DFT results

According to PBEsol, ordered Sn$_{0.5}$Ge$_{0.25}$Si$_{0.25}$O$_{2}$ (P2/m, no. 10) has a mean atomic volume of 10 Å^3/atom.
In experiments on KBiSe2 (R-3m), the volume is 30.22 Å³/atom (298 K, diffraction). At the r2SCAN level, KBiSe2 (R3m) shows a mean atomic volume of 31 Å^3/atom.
At the PBEsol level, PdRbCsH$_{4}$ (I$\bar{4}$m2, no. 119) shows a mean atomic volume of 22 Å^3/atom.
According to PBEsol, AuTi$_{4}$C$_{2}$As (P$\bar{6}$m2, no. 187) has a mean atomic volume of 13 Å^3/atom.
When BeCsF3 (Pnma) is measured, the volume is 18.54 Å³/atom (diffraction). According to PET-OMAD-S (machine-learned potential), BeCsF$_{3}$ (P2$_{1}$2$_{1}$2$_{1}$, no. 19) has a mean atomic volume of 18 Å^3/atom.
According to PBEsol, Cd$_{2}$CaCs$_{2}$S$_{4}$ (C2/m, no. 12) has a mean atomic volume of 28 Å^3/atom.
At the PBEsol level, PbF$_{3}$ (Fm$\bar{3}$m, no. 225) shows a mean atomic volume of 23 Å^3/atom.
Measurements on AgBr (Fm-3m) find a volume of 24.04 Å³/atom (diffraction). According to r2SCAN, bromargyrite (silver bromide) has a mean atomic volume of 24 Å^3/atom.
According to PBEsol, MgPd$_{4}$PtGe (P4/mmm, no. 123) has a mean atomic volume of 15 Å^3/atom.
According to r2SCAN, Mg2ZrAg2Ga2 (C2/m) has a mean atomic volume of 19 Å^3/atom.
According to r2SCAN, PdGeBi (C2/m) has a mean atomic volume of 22 Å^3/atom.
According to PET-OMAD-S (machine-learned potential), Cu6AlAg (Cmmm) has a mean atomic volume of 12 Å^3/atom.
According to PBEsol, PdNbSi (P$\bar{6}$2m, no. 189) has a mean atomic volume of 15 Å^3/atom.
Experimentally, Rh3Pu (Pm-3m) has a volume of 16.11 Å³/atom (diffraction). According to MACE-MPA-0 (machine-learned potential), Rh$_{3}$Pu (Pm$\bar{3}$m, no. 221) has a mean atomic volume of 17 Å^3/atom.
According to PBEsol, PtAg2Hg2Cu3 (Pmmm) has a mean atomic volume of 15 Å^3/atom.
According to r2SCAN, W$_{2}$SiC (Pmm2, no. 25) has a mean atomic volume of 13 Å^3/atom.